{"formula": "Cs2Rb2K4PdPt3Te8", "sg": "P1", "xc": "MACE-MPA-0 (machine-learned potential)", "ΔH_f [eV per atom]": -0.83}
{"formula": "SrCuSF", "sg": "P4/nmm", "case": "P substituting for S, 1 in 8", "xc": "DFT-PBEsol", "substitutional energy [eV]": 1.36}
{"formula": "W3B", "sg": "Cmcm", "case": "(010) surface, 13.8 Å film", "xc": "OFR2", "E_vac − E_F [eV]": 4.98}
{"formula": "ZrTi4N2", "sg": "R-3m", "xc": "MS-B86bl", "electronic DOS in a window of about ±0.4 eV centered on the Fermi energy [states/eV per atom]": 0.886}
{"formula": "barium zinc oxysulfide (100)", "sg": "Pca2_1", "case": "15.6 Å film", "xc": "HSEsol", "remark": "doubtful: differences from other cells or methods may come from unequal k-meshes, smearings or other settings", "computed E_g (direct) [eV]": 3.051}
{"formula": "Ag8In (100)", "sg": "I4/mmm", "case": "13.0 Å film", "xc": "DFT-HSE06", "remark": "doubtful", "E_vac − E_F [eV]": 4.04}
{"formula": "TiIr4Al5", "sg": "P4/mmm", "case": "(110) surface, 6.2 Å film", "xc": "DFT-HSE06", "E_vac − E_F [eV]": 4.83}
{"formula": "ordered Hf0.5Zr0.5SnSe4", "sg": "P-1", "xc": "r2SCAN+D3(BJ)", "cell volume per atom [Å³ per atom]": 26.4}
{"formula": "CrSi4P4", "sg": "P1", "case": "neutral Si vacancy (site 4 of 4), 36-atom cell", "xc": "DFT-PBEsol", "electronic DOS in a window of about ±0.4 eV centered on the Fermi energy [states/eV per atom]": 0.301, "spin polarisation in the vicinity of the Fermi level [%]": -35.76, "net spin magnetic moment per cell [μ_B]": 8.426, "maximum local spin moment [μ_B]": 2.363}
{"formula": "La2Au4Ag3", "sg": "Fmmm", "xc": "HSE12", "computed energy band gap [eV]": 0.00}
{"formula": "ordered CuIn0.5Al0.5Te2", "sg": "I-42m", "xc": "r2SCAN+SOC", "ΔH_f [eV per atom]": -0.38}
{"formula": "YScTe3", "sg": "P2_1/m", "xc": "PET-OMAD-S (machine-learned potential)", "cell volume per atom [Å³ per atom]": 31.3}
{"formula": "Pd4Au2Cu5", "sg": "C2/m", "xc": "DFT-r2SCAN", "electronic DOS in a window of about ±0.4 eV centered on the Fermi energy [states/eV per atom]": 0.381}
{"formula": "Fe3PtNi4", "sg": "P-1", "xc": "DFT-r2SCAN", "cell volume per atom [Å³ per atom]": 11.7}
{"formula": "TaCrB4", "sg": "P6/mmm", "case": "(11-20) surface, 9.2 Å film", "xc": "TM", "remark": "doubtful: it includes the strain energy of another functional's geometry", "surface energy [J m-2]": 3.32}
{"formula": "HfIrGa5", "sg": "P4/mmm", "case": "neutral Hf interstitial, 28-atom cell", "xc": "DFT-r2SCAN", "maximum displacement of a host atom from its unrelaxed position [Å]": 0.627}
{"formula": "LaSc2NO2", "sg": "P-3m1", "case": "neutral C interstitial, 54-atom cell", "xc": "DFT-r2SCAN", "electronic DOS in a window of about ±0.4 eV centered on the Fermi energy [states/eV per atom]": 0.215}
{"formula": "Ti4GaSn", "sg": "P-6m2", "case": "Ge substituting for Ga, 1 in 6", "xc": "MACE-MPA-0 (machine-learned potential)", "substitutional energy [eV]": -0.38}
{"formula": "CsSrBi", "sg": "P4/nmm", "xc": "WC", "computed E_g (direct) [eV]": 0.775}
{"formula": "Ni3V2O8", "sg": "Cmce", "case": "Ir substituting for V, 1 in 4", "xc": "HISS", "computed widest DOS gap near the Fermi level E_F [eV]": 3.031, "computed electronic gap between occupied and empty levels [eV]": 3.031, "net spin magnetic moment per cell [μ_B]": 12, "maximum local spin moment [μ_B]": 1.764, "experiment": "undoped Ni3V2O8 (Kagome staircase, commensurate antiferromagnetic state, Cmce): band gap 2.35 eV (single crystal, 1.6 K, optical absorption)"}
{"formula": "ZrPtSi", "sg": "Pnma", "case": "As substituting for Si, 1 in 8", "xc": "DFT-HSE06", "substitutional energy [eV]": 0.49}
{"formula": "Co3Ga2Al2", "sg": "R-3m", "xc": "PBEsol+DMFT", "long-time d-shell moment in the paramagnet (maximum over sites) [μ_B]": 0.207, "largest instantaneous d-shell magnetic moment [μ_B]": 1.340, "quasiparticle mass renormalization": 1.390}
{"formula": "MgV2O5", "sg": "Cmcm", "case": "Cd replacing vanadium, 12.5% Cd", "xc": "mBEEF", "computed widest DOS gap near the Fermi level E_F [eV]": 0.663, "computed electronic gap between occupied and empty levels [eV]": 0.000}
{"formula": "Ti4N3", "sg": "I4/mmm", "xc": "N12", "electronic DOS in a window of about ±0.4 eV centered on the Fermi energy [states/eV per atom]": 0.567}
{"formula": "MnCo (100)", "sg": "Pmma", "case": "11.6 Å film", "xc": "DFT-HSE06", "E_vac − E_F [eV]": 5.11}
{"formula": "Ba2SrNBi", "sg": "P4/mmm", "case": "neutral antisite Sr on the Ba sublattice, 30-atom cell, from the pure elements", "xc": "r2SCAN+D3(BJ)-ATM", "ΔE_f [eV]": -0.12}
{"formula": "hexagonal Laves phase TaV2 (10-10)", "case": "4.4 Å film", "xc": "BEEF-vdW", "E_vac − E_F [eV]": 4.34}
{"formula": "MgTiCu4", "sg": "F-43m", "case": "Hf replacing Ti, 1 in 4", "xc": "r2SCAN+SOC", "electronic DOS in a window of about ±0.4 eV centered on the Fermi energy [states/eV per atom]": 0.566}
{"formula": "Y6AuSe5", "sg": "C2/m", "xc": "SOGGA", "remark": "doubtful: it includes the strain energy of another functional's geometry", "ΔH_f [eV per atom]": -1.69}
{"formula": "PtPd2Tl", "sg": "P4/mmm", "xc": "DFT-PBEsol", "cell volume per atom [Å³ per atom]": 16.2}
{"formula": "ZrTaN3", "sg": "Pnma", "xc": "DFT-HSE06", "ΔH_f [eV per atom]": -1.34}
{"formula": "TiRuTaVO8", "sg": "Imm2", "xc": "LDA+U", "remark": "doubtful: the run may have ended in a false, metastable or unconverged electronic or spin state", "electronic DOS in a window of about ±0.4 eV centered on the Fermi energy [states/eV per atom]": 0.422, "maximum local spin moment [μ_B]": 0.000}